Calculated properties

Task: estimate the r2SCAN result for tetragonal Sr2RuSnO6 [I4/m] (+1.6% biaxial strain in the (001) plane).
Answer: computed band gap 0.27 eV

Q: What does HSE06 give for a nanosheet of PI3?
A: The computed band gap is 2.68 eV.

Q: What does r2SCAN give for trigonal InAlP2 [P3m1] (on the lattice of InAlAs2)?
A: The computed band gap is 1.44 eV.
When In0.5Al0.5P (zincblende random alloy, F-43m) is measured, the smallest direct gap is 2.6 eV (film, low-temperature optical absorption).

Task: estimate the PBE+D3(BJ) result for monoclinic Ga2AlPAs2 [C2] (+0.75% biaxial strain in the (001) plane).
Answer: computed band gap 1.25 eV

Q: What does HSE06 give for monoclinic Ba2LaNbO6 [C2/m]?
A: The computed band gap is 4.63 eV.

Task: estimate the r2SCAN result for Ni2InSb [P21] (at 3 GPa).
Answer: computed band gap 0.00 eV

Q: What does LDA give for trigonal GeSi5 [P3m1]?
A: The computed band gap is 0.44 eV.

Task: estimate the BLYP+D3(BJ) result for hexagonal B2NP [P-6m2].
Answer: computed band gap 0.54 eV

Q: What does HSE06@PBE give for trigonal Al5GaP6 [P31m]?
A: The computed band gap is 2.47 eV.

Task: estimate the r2SCAN result for tetragonal SrBaTi2O6 [P4/mmm].
Answer: computed band gap 2.20 eV
When Ba0.5Sr0.5TiO3 (alloy, Pm-3m) is measured, the optical gap is 3.96 eV (film).

Q: What does HSE06 give for cubic CsGeI3?
A: The computed band gap is 0.57 eV.
When CsGeI3 (R3m) is measured, the band gap is 1.63 eV.

Q: What does vdW-DF2 give for trigonal InGaN2 [P3m1]?
A: The computed band gap is 0.00 eV.
When In0.5Ga0.5N (alloy, wurtzite, P63mc) is measured, the band gap is 1.75 eV (film, 295 K, optical absorption).

Q: What does PBE give for orthorhombic AuMgPb8 [C222]?
A: The computed band gap is 0.00 eV.

Task: estimate the PBEsol result for rhombohedral MgNi3O4 [R-3m] (remark: doubtful).
Answer: computed band gap 0.73 eV

Task: estimate the HSEsol result for orthorhombic CdZnO2 [Pmc21].
Answer: computed band gap 1.46 eV

Task: estimate the GFN1-xTB (tight binding) result for 15R-SiC (-1.5% biaxial strain in the (0001) plane).
Answer: computed band gap 2.22 eV
Experiment gives unstrained SiC (15R, R3m) a band gap of 3.0 eV (indirect).